With WC, we obtain for trigonal Sr3SSe2 in No. 164 ([1-100] axis strained by +1%, remaining dimensions unchanged) a calculated smallest direct gap of 2.683 eV.
Calculations on rhombohedral IGZO in No. 160 with GW (G₀W₀@r²SCAN) yield a calculated smallest direct gap of 3.111 eV. In the lab, InGaZnO4 (R-3m) shows a band gap of 3.27 eV (powder, optical gap).
Calculations on tetragonal YScAl2N4 in No. 99 with LDA (VWN) (remark: doubtful: the gap is so narrow that the bands may be crossed or inverted) yield a calculated smallest direct gap of 0.137 eV.
With HSEsol, we obtain for tetragonal HfZr2TiO8 in No. 121 (+2% biaxial strain parallel to (001)) a calculated smallest direct gap of 5.138 eV.
With HISS, we obtain for Ag2HgSnTeSe3 in Cm a calculated smallest direct gap of 0.576 eV.
Calculations on rhombohedral barium cyanamide in No. 166 with hybrid DFT (HSE06) yield a calculated smallest direct gap of 5.110 eV.
Calculations on tetragonal AgTlI2 in No. 140 (at p = 4 GPa) with DD-r²SCANH yield a calculated smallest direct gap of 2.105 eV.
With DD-r²SCANH, we obtain for orthorhombic BaMg2O3 in No. 71 (at p = 12 GPa) a calculated smallest direct gap of 6.470 eV.
Calculations on tetragonal GaAl3P2Sb2 in No. 115 (+2% uniaxial strain parallel to [001]) with DSH yield a calculated smallest direct gap of 1.587 eV.
Calculations on trigonal MgCdZnO3 in No. 156 ([1-100] axis strained by +1.5%, remaining dimensions unchanged) with DD-r²SCANH yield a calculated smallest direct gap of 2.272 eV.
Calculations on Tl2Ga2S3Te in P3m1 (at 1 GPa) with evGW0@r²SCAN yield a calculated smallest direct gap of 0.703 eV.
Calculations on rhombohedral HgGa4P4S in No. 160 with DFT-PBEsol yield a calculated smallest direct gap of 1.168 eV.
With AM05, we obtain for tetragonal Sr2CuInO3S in No. 129 (+1.6% biaxial strain parallel to (001)) a calculated smallest direct gap of 0.699 eV. In experiments on unstrained Sr2CuInO3S (P4/nmm), the band gap is 2.29 eV (powder, diffuse reflectance).
With vdW-DF3-opt1, we obtain for rhombohedral MgBe4S2Se3 in No. 160 a calculated smallest direct gap of 3.606 eV.
With DFT (r2SCAN), we obtain for Sn2Sc2S5 in P-3m1 a calculated smallest direct gap of 0.923 eV.
With DFT (r2SCAN), we obtain for tetragonal ScAl5N6 in No. 115 (ε_biax = +1.6% in the (110) plane, all other strains zero) a calculated smallest direct gap of 3.173 eV.
With revPBE0, we obtain for pyrochlore Lu2Zr2O7 in No. 227 a calculated smallest direct gap of 4.876 eV.
Calculations on rhombohedral zinc indium sulfide (+1.5% biaxial strain parallel to (0001)) with TASK yield a calculated smallest direct gap of 1.076 eV. When unstrained ZnIn2S4 (R3m) is measured, the band gap is 2.86 eV (single crystal, optical absorption at room temperature).
Calculations on hexagonal lanthanum nitride in No. 194 with LAK yield a calculated smallest direct gap of 0.769 eV.
With evGW0@PBEsol, we obtain for wurtzite MgSe in P63mc (-2.4% biaxial strain in the (10-10) plane) a calculated smallest direct gap of 4.263 eV. Experimentally, unstrained MgSe (zinc blende, F-43m) has a band gap of 4.05 eV (300 K).
With hybrid DFT (HSE06), we obtain for rhombohedral Rh4Bi4Se3S in No. 146 a calculated smallest direct gap of 1.242 eV.
Calculations on triclinic RbAlBr6 in No. 1 with DFT (LDA) yield a calculated smallest direct gap of 2.128 eV.
With PBE0, we obtain for tetragonal SrAgSCl in No. 129 (-1.2% uniaxial strain parallel to [001]) a calculated smallest direct gap of 2.875 eV.
With B1WC, we obtain for tetragonal MgZn2S3 in No. 119 (at p = 1 GPa) a calculated smallest direct gap of 3.542 eV.
With evGW@r²SCAN, we obtain for trigonal Hg2Be2SSe3 in No. 156 a calculated smallest direct gap of 0.872 eV.
Calculations on rhombohedral silicon phosphide in No. 160 with HSE06+D3(BJ) yield a calculated smallest direct gap of 2.730 eV. Experimentally, SiP (Cmc21) has a band gap of 1.71 eV.
With HSEsol, we obtain for orthorhombic Sc2GaN3 in No. 71 (cell parameters taken from Sc2AlN3) a calculated smallest direct gap of 2.751 eV.
Calculations on cubic LiTaRuSi in No. 216 with DFT (LDA) yield a calculated smallest direct gap of 1.607 eV.
Calculations on hexagonal Na3Ba3AsSb2 in No. 189 with RS-DDH yield a calculated smallest direct gap of 1.302 eV.
Calculations on triclinic SiAsS in No. 2 with DD-r²SCANH yield a calculated smallest direct gap of 2.974 eV.
Calculations on wurtzite beryllium oxide in No. 186 with mBJ yield a calculated smallest direct gap of 9.608 eV. In the lab, BeO (P63mc) shows a band gap of 10.6 eV.
With DD-PBE0, we obtain for rhombohedral BeZn2S3 in No. 160 a calculated smallest direct gap of 4.183 eV.